DFT (PBEsol) predicts that In3PAsSb (P3m1) has an elastic constant C44 of 21.78 GPa, a Poisson's ratio (Hill average) of 0.300, a Vickers hardness (empirical estimate) of 3.677 GPa, a longitudinal speed of sound in a polycrystal of 3.973 km/s, a transverse speed of sound in a polycrystal of 2.122 km/s and an elastic Debye temperature of 229.0 K.
hybrid DFT (HSE06) predicts that Ag1 Bi1 Mg1 (P4/nmm) has a calculated band gap of 0.00 eV.
In the lab, Bi2 Se2 Te1 (alloy, rhombohedral tetradymite, mixed Se/Te outer layers, R-3m) shows a highest zone-centre phonon of 165 cm⁻¹ (Raman spectroscopy). DFT (PBEsol) predicts that Bi2 Se2 Te1 (Immm) (remark: without LO-TO splitting) has a highest zone-center phonon of 143 cm-1.
Measurements on In0.5Ga0.5P (phase not stated) at ambient pressure find a band gap of 1.8 eV. LDA (VWN) predicts that ordered In0.5Ga0.5P (Cmmm) (external pressure of 6 GPa) (remark: doubtful: the result may owe much to the strain of another method's geometry) has a calculated band gap of 0.93 eV.
r²SCAN+D3(BJ) gives Ni1 O2 (P6_3mc) ((0001) biaxial strain, ε = -1.5%) a volume of 9.6 Å³/atom.
mBEEF gives Al1 Fe2 La1 (R-3m) a volume of 19.4 Å³/atom.
r²SCAN+rVV10 gives τ-MnAl (P4/mmm) (ε_[100] = -0.5%, uniaxial) a volume of 13.3 Å³/atom.
optB88-vdW gives Pd7 Te1 (Fm-3m) a calculated band gap of 0.00 eV.